Q: What does r²SCAN give for W2Pt3 (space group I4/mmm) (on the lattice of Cr2Pt3) (remark: doubtful: it relaxed to a cell whose proportions differ from the given one's by over 8%)?
A: The lowest optical phonon at the zone centre (negative if imaginary) is 86.30 cm⁻¹.

Task: estimate the r²SCAN result for Ag6Au2Te3Se (space group R3).
Answer: hole mass (harmonic mean over directions) 0.875 m_e, highest zone-centre vibration of the computed cell 200.6 cm⁻¹ and energy of mixing from Ag3AuSe2 and Ag3AuTe2 in the R32 structure 0.724 meV/atom

Q: What does PBEsol give for Ag$_{3}$InAu$_{4}$Sr$_{4}$ (space group P1)?
A: The energy of formation is -0.5 eV/atom.

Q: What does PBEsol give for SrAsPN$_{4}$ (space group Cc) (lattice fixed to that of CaAsPN$_{4}$)?
A: The lowest optical phonon at the zone centre (negative if imaginary) is 117.3 cm⁻¹, the mean electronic relative permittivity is 4.946 and the long-wavelength refractive index (mean over directions) is 2.224.

Q: What does r²SCAN give for CdRb$_{2}$GeS$_{4}$ (space group I$\bar{4}$)?
A: The static permittivity is 10.

Task: estimate the DD-RSH-CAM result for HgInF5 (space group Cmcm).
Answer: calculated band gap 7.1 eV

Task: estimate the r²SCAN+D4 result for MgZn7S8 (space group P3m1).
Answer: hole mass (harmonic mean over directions) 0.479 m_e

Task: estimate the HSE06 result for SnInPd$_{2}$ (space group P4/mmm) (lattice fixed to that of Pd$_{2}$InAl).
Answer: density of states within about 0.2 eV of the Fermi level 0.224 states/eV per atom

Task: estimate the r²SCAN result for FeTiO$_{3}$ (space group Amm2) (remark: doubtful: the run may have ended in a false, metastable or unconverged electronic or spin state).
Answer: lowest optical phonon at the zone centre (negative if imaginary) 111.7 cm⁻¹

Task: estimate the DD-RSH-CAM result for AlGa$_{2}$N$_{3}$ (space group P3m1) (+1.5% [0001] uniaxial strain).
Answer: calculated band gap 4.0 eV
When AlGa2N3 (alloy, P63mc) is measured, the band gap is 4.09 eV (film, photoluminescence peak).

Q: What does SOGGA give for Cu$_{2}$RuW (space group I4/mmm)?
A: The density of states within about 0.2 eV of the Fermi level is 0.550 states/eV per atom and the mean Fermi velocity is 5.006 10⁵ m/s.

Q: What does PET-OMat-S+D3(BJ) (machine-learned potential) give for CaBaPI (space group R3m)?
A: The lowest optical phonon at the zone centre (negative if imaginary) is 61.03 cm⁻¹, the mean lattice thermal conductivity at 300 K is 2.108 W/(m K), the lattice thermal conductivity across the c axis at 300 K is 2.332 W/(m K), the lattice thermal conductivity along the c axis at 300 K is 1.658 W/(m K) and the mean lattice thermal conductivity at 300 K with a single isotope of each element is 2.114 W/(m K).

Q: What does PBEsol give for Au$_{5}$Ta (space group C2/m) (at a pressure of 6 GPa)?
A: The volume is 17 Å³/atom.

Q: What does DD-RSH-CAM+SOC give for PtSn$_{2}$S$_{4}$Se$_{2}$ (space group C2/m)?
A: The calculated smallest direct gap is 1.989 eV.

Task: estimate the PBEsol result for PbHgSe$_{2}$ (space group Pmc2$_{1}$).
Answer: mean electron mass 0.45 m_e

Q: What does PBEsol give for vanadium (space group Fm$\bar{3}$m)?
A: The density of states within about 0.2 eV of the Fermi level is 1.699 states/eV per atom, the mean Fermi velocity is 3.512 10⁵ m/s and the energy relative to the bcc structure is 262.4 meV/atom.

Task: estimate the PBEsol result for RhCuTe4 (space group P2/m).
Answer: bulk modulus 48 GPa

Task: estimate the r²SCAN result for BiYOS$_{2}$ (space group Ima2).
Answer: mean electronic relative permittivity 8.311 and long-wavelength refractive index (mean over directions) 2.883

Task: estimate the PBEsol result for RbI (space group P63/mmc) (remark: without LO-TO splitting).
Answer: top optical phonon 91 cm-1
As measured, RbI (Fm-3m) has a highest zone-centre phonon of 76 cm⁻¹ (film, far-infrared transmission).

Task: estimate the r²SCAN+rVV10 result for SnCdAg$_{2}$S$_{4}$ (space group Pm) (+4.5% axial strain along [100] at fixed cross-section).
Answer: energy relative to the unstrained cell 12.78 meV/atom and uniaxial stress, positive in tension 3.652 GPa

Q: What does LDA give for MoTiN$_{2}$ (space group P$\bar{6}$) (lattice fixed to that of ZrMoN$_{2}$)?
A: The density of states within about 0.4 eV of the Fermi level is 0.266 states/eV per atom.

Q: What does LDA give for InLu$_{3}$Mg$_{2}$ (space group P$\bar{3}$m1)?
A: The energy of formation is -0.2 eV/atom.

Task: estimate the HSE06 result for InMg$_{3}$N (space group Pm$\bar{3}$m).
Answer: energy of formation -0.3 eV/atom

Q: What does r²SCAN+D3(BJ) give for AgBaO$_{2}$ (space group Cmcm)?
A: The energy of formation is -1.5 eV/atom.

Task: estimate the HSE06 result for TlMoOCl$_{4}$ (space group C2) (+1.5% (100) biaxial strain).
Answer: net moment 0.1 μB/atom

Task: estimate the PBEsol result for TaWGe2Si2 (space group Cmmm).
Answer: density of states within about 0.2 eV of the Fermi level 0.249 states/eV per atom, shear modulus (Hill average) 160.3 GPa, Young's modulus (Hill average) 377.3 GPa, Drude plasma energy (mean over directions) 4.380 eV, resistivity times mean free path, ρλ (mean over directions) 17.44 10⁻¹⁶ Ω m² and Poisson's ratio (Hill average) 0.177

Q: What does PBEsol give for matlockite-type SrFI (lattice fixed to that of BaFI)?
A: The lowest optical phonon at the zone centre (negative if imaginary) is 51.60 cm⁻¹, the mean electronic relative permittivity is 3.601, the long-wavelength refractive index (mean over directions) is 1.898 and the birefringence (extraordinary less ordinary index) is -0.029.

Task: estimate the r²SCAN result for Y6C3Se2S (space group C2/m).
Answer: shortest distance from S to its first shell of neighbours 2.861 Å and longest distance from S to its first shell of neighbours 2.873 Å

Task: estimate the MACE-MPA-0+D3(BJ) (machine-learned potential) result for GaBNAs (space group P$\bar{6}$m2) (remark: doubtful: it relaxed to a cell whose proportions differ from the given one's by over 8%).
Answer: energy of formation 0.1 eV/atom

Q: What does r²SCAN+SOC give for PbSi$_{4}$C (space group Imm2) (-2.4% [010] uniaxial strain)?
A: The density of states within about 0.2 eV of the Fermi level is 0.248 states/eV per atom, the energy relative to the unstrained cell is 4.856 meV/atom and the uniaxial stress, positive in tension is -3.504 GPa.

Q: What does r²SCAN give for KAg2PO3S (space group Cm)?
A: The lowest optical phonon at the zone centre (negative if imaginary) is 12.83 cm⁻¹, the mean electronic relative permittivity is 4.186 and the long-wavelength refractive index (mean over directions) is 2.046.

Q: What does SCAN give for D019 SnFe$_{3}$?
A: The volume is 14 Å³/atom.
In the lab, it shows a volume of 13.98 Å³/atom (diffraction).